DFT results

With r²SCAN, we obtain for MoIr3 in Pm-3m a maximum on-site magnetic moment of 0.41 μB, a Js of 0.08 T, a modulus of the electron spin polarization P(EF) of 27 % and a lowest energy among non-FM spin configurations, referenced to FM of 5 meV per magnetic atom.
Calculations on MgFe2TiO6 in R3 with r2SCAN+U yield a maximum on-site magnetic moment of 3.98 μB, a Js of 0.00 T and a lowest energy among non-FM spin configurations, referenced to FM of -9.2 meV per magnetic atom.
In experiments on Fe2TiO4 (phase not stated), the ordered moment is 4.2 μB (for Fe, 4.2 K). In experiments on Fe2TiO4 (ulvöspinel, Fd-3m), the saturation moment per atom is 0.029 μB (in a saturating field, approximate; weak net moment of a nominal antiferromagnet). With r2SCAN+U, we obtain for Fe2TiO4 in I41/a a maximum on-site magnetic moment of 3.45 μB, a Js of 1.20 T and a lowest energy among non-FM spin configurations, referenced to FM of 2 meV per magnetic atom.
Calculations on NaV2O4 in P2/m with r²SCAN (remark: the magnetic order is undecided) yield a maximum on-site magnetic moment of 1.19 μB, a Js of 0.43 T, a modulus of the electron spin polarization P(EF) of 100 % and a lowest energy among non-FM spin configurations, referenced to FM of 0.0 meV per magnetic atom.
With r²SCAN, we obtain for ZrMn2Fe3P3 in Amm2 a maximum on-site magnetic moment of 3.48 μB, a Js of 0.00 T and a modulus of the electron spin polarization P(EF) of 0.0 %.
With r²SCAN, we obtain for Zn2InCr3O8 in C2 a maximum on-site magnetic moment of 2.43 μB, a Js of 0.00 T and a lowest energy among non-FM spin configurations, referenced to FM of -22 meV per magnetic atom.
Calculations on Fe2CoNi in I4/mmm with GGA-PBE yield a maximum on-site magnetic moment of 2.66 μB, a Js of 1.89 T, a modulus of the electron spin polarization P(EF) of 66 % and a lowest energy among non-FM spin configurations, referenced to FM of 81 meV per magnetic atom.
With r2SCAN+U, we obtain for U2O5(OH) in C2/m a maximum on-site magnetic moment of 0.82 μB, a Js of 0.00 T and a lowest energy among non-FM spin configurations, referenced to FM of -1 meV per magnetic atom.
As measured, Fe3O4 (Fd-3m) has an ordered moment of 3.82 μB (for Fe, A site, polarized neutron diffraction) and a saturation magnetisation of 0.603 T (bulk value). Calculations on Fe3O4 in C2/m with r2SCAN+U yield a maximum on-site magnetic moment of 3.92 μB, a Js of 0.61 T and a lowest energy among non-FM spin configurations, referenced to FM of -183 meV per magnetic atom.
Calculations on CuHgO2 in I4_1/a with r²SCAN yield a maximum on-site magnetic moment of 0.59 μB, a Js of 0.00 T and a lowest energy among non-FM spin configurations, referenced to FM of -33.9 meV per magnetic atom.
With r2SCAN+U, we obtain for InVF3 in Pm-3m a maximum on-site magnetic moment of 2.28 μB, a Js of 0.00 T and a lowest energy among non-FM spin configurations, referenced to FM of -30 meV per magnetic atom.
With r2SCAN+rVV10, we obtain for Rb2FeAuCl6 in I4/mmm a maximum on-site magnetic moment of 3.82 μB, a Js of 0.00 T and a lowest energy among non-FM spin configurations, referenced to FM of -142 meV per magnetic atom.
With r²SCAN, we obtain for GdYb4O5 in I4/m a maximum on-site magnetic moment of 6.92 μB, a Js of 0.00 T, a modulus of the electron spin polarization P(EF) of 0.0 % and a lowest energy among non-FM spin configurations, referenced to FM of -6.7 meV per magnetic atom.
Calculations on Ca2Fe3As4 in Ibam with r²SCAN yield a maximum on-site magnetic moment of 2.78 μB, a Js of 0.15 T, a modulus of the electron spin polarization P(EF) of 34 % and a lowest energy among non-FM spin configurations, referenced to FM of -123 meV per magnetic atom.
Calculations on VOBr2 in C2/c with r2SCAN+U+rVV10 yield a maximum on-site magnetic moment of 0.77 μB, a Js of 0.12 T and a lowest energy among non-FM spin configurations, referenced to FM of 1 meV per magnetic atom.
Calculations on K2BaCrAs2 in C2/m with r²SCAN yield a maximum on-site magnetic moment of 3.52 μB, a Js of 0.24 T, a modulus of the electron spin polarization P(EF) of 100 % and a lowest energy among non-FM spin configurations, referenced to FM of 18.9 meV per magnetic atom.
Experiment gives RbFeSe2 (C2/c) an ordered moment of 2.66 μB (for Fe, moment perpendicular to chain). Calculations on RbFeSe2 in C2/c with r²SCAN yield a maximum on-site magnetic moment of 3.36 μB, a Js of 0.00 T and a lowest energy among non-FM spin configurations, referenced to FM of -546 meV per magnetic atom.
With r2SCAN+rVV10, we obtain for RbKCuBr4 in P21 a maximum on-site magnetic moment of 0.51 μB, a Js of 0.00 T and a lowest energy among non-FM spin configurations, referenced to FM of -1 meV per magnetic atom.
Calculations on MnTaO3F in Pc with r2SCAN+U yield a maximum on-site magnetic moment of 4.12 μB and a lowest energy among non-FM spin configurations, referenced to FM of -12 meV per magnetic atom.
Calculations on LiFeAs in P4/nmm with r²SCAN yield a maximum on-site magnetic moment of 2.82 μB, a Js of 0.00 T, a modulus of the electron spin polarization P(EF) of 0.0 % and a lowest energy among non-FM spin configurations, referenced to FM of -121 meV per magnetic atom.
Calculations on BaSrV2O6 in Fm-3m with r²SCAN yield a maximum on-site magnetic moment of 0.85 μB, a Js of 0.20 T, a modulus of the electron spin polarization P(EF) of 100 % and a lowest energy among non-FM spin configurations, referenced to FM of 9.4 meV per magnetic atom.
Experiment gives FeCl3 (R-3) an ordered moment of 4.3 μB (for Fe, 4.2 K, neutron diffraction). Calculations on FeCl3 in P-1 with r2SCAN+rVV10 yield a maximum on-site magnetic moment of 3.92 μB, a Js of 0.00 T and a lowest energy among non-FM spin configurations, referenced to FM of -43 meV per magnetic atom.
With r2SCAN+U, we obtain for RbCoO2 in P2_1/c a maximum on-site magnetic moment of 2.70 μB, a Js of 0.00 T and a lowest energy among non-FM spin configurations, referenced to FM of -179 meV per magnetic atom.
Calculations on Cs2NbVBr6 in P-3m1 with r2SCAN+U yield a maximum on-site magnetic moment of 2.63 μB and a Js of 0.21 T.
Calculations on Mg2VWO6 in P1 with r2SCAN+U yield a maximum on-site magnetic moment of 1.54 μB, a Js of 0.33 T and a lowest energy among non-FM spin configurations, referenced to FM of 4 meV per magnetic atom.
With r²SCAN, we obtain for RbMnFeSe3 in C222_1 a maximum on-site magnetic moment of 3.79 μB, a Js of 0.00 T and a lowest energy among non-FM spin configurations, referenced to FM of -488 meV per magnetic atom.
With r²SCAN, we obtain for SrCuO3 in Pm-3m (remark: the magnetic order is undecided) a maximum on-site magnetic moment of 0.12 μB, a Js of 0.07 T, a modulus of the electron spin polarization P(EF) of 48 % and a lowest energy among non-FM spin configurations, referenced to FM of 2 meV per magnetic atom.
Calculations on Tl3Mn4F13 in I4/mmm with r²SCAN yield a maximum on-site magnetic moment of 4.14 μB, a Js of 0.00 T and a lowest energy among non-FM spin configurations, referenced to FM of -4 meV per magnetic atom.
With r2SCAN+U, we obtain for K2CrCl4 in P4/mmm a maximum on-site magnetic moment of 3.36 μB, a Js of 0.00 T and a lowest energy among non-FM spin configurations, referenced to FM of -23 meV per magnetic atom.
Calculations on Mn3Ti2V3O12 in P1 with r2SCAN+rVV10 yield a maximum on-site magnetic moment of 3.96 μB, a Js of 0.11 T and a lowest energy among non-FM spin configurations, referenced to FM of -23 meV per magnetic atom.
With r2SCAN+U, we obtain for MnPtO3 in R-3 a maximum on-site magnetic moment of 4.09 μB, a Js of 0.00 T and a lowest energy among non-FM spin configurations, referenced to FM of -20 meV per magnetic atom.
Calculations on TcO(SO4)·H2O in C2 with r²SCAN yield a maximum on-site magnetic moment of 1.15 μB, a Js of 0.00 T and a lowest energy among non-FM spin configurations, referenced to FM of -331 meV per magnetic atom.